Simulation summary

With DFT (PBEsol), we obtain for Cd7Se5Te2 (space group No. 160) a cell volume per atom of 29.8 Å3/atom.
Calculations on CsCl-type TiRu (-4.5% [111] uniaxial strain) with r2SCAN meta-GGA yield a cell volume per atom of 14.2 Å3/atom. Measurements on unstrained TiRu (Pm-3m) find a volume of 14.47 Å³/atom (diffraction).
Calculations on InAl4P3As2 (space group No. 44) with HSE06 hybrid DFT yield a cell volume per atom of 22.4 Å3/atom.
With r2SCAN meta-GGA, we obtain for LiYS2 (space group No. 123) a cell volume per atom of 20.2 Å3/atom.
Calculations on Ga2Te3 (space group I41md) with r2SCAN meta-GGA yield a cell volume per atom of 35.7 Å3/atom.
Calculations on Ta2NiPdAl2 (space group C2/m) with SevenNet-l3i5 (machine-learned potential) yield a cell volume per atom of 15.1 Å3/atom.
With MACE-MPA-0+D3(BJ) (machine-learned potential), we obtain for Ba4Tl3InBi2As2 (space group No. 8) a cell volume per atom of 36.0 Å3/atom.
With HISS, we obtain for LaAlSeS (space group No. 6) a cell volume per atom of 23.2 Å3/atom.